Calculated properties

Ca2PtAuP2 (P-6m2, No. 187), +4.5% biaxial strain parallel to (001)
functional: r²SCAN
softest optical mode frequency at q = 0 (negative if unstable): 40.45 cm⁻¹

TaMoRhPt (Pmmm)
functional: HSE06
cell volume per atom: 15.1 Å³ per atom

K3BAsP (Cc, No. 9)
functional: r2SCAN+D3(BJ)-ATM
average ε∞: 4.187
static refractive index n(0) averaged over directions: 2.046

gallium arsenide, applied [110]–[001] shear of +1.5%
functional: PET-OMat-S (machine-learned potential)
remark: without LO-TO splitting
maximum zone-center phonon frequency (no LO-TO splitting): 254 cm⁻¹
experimental value: unstrained GaAs (F-43m): highest zone-centre phonon 268.2 cm⁻¹ (far-infrared ellipsometry)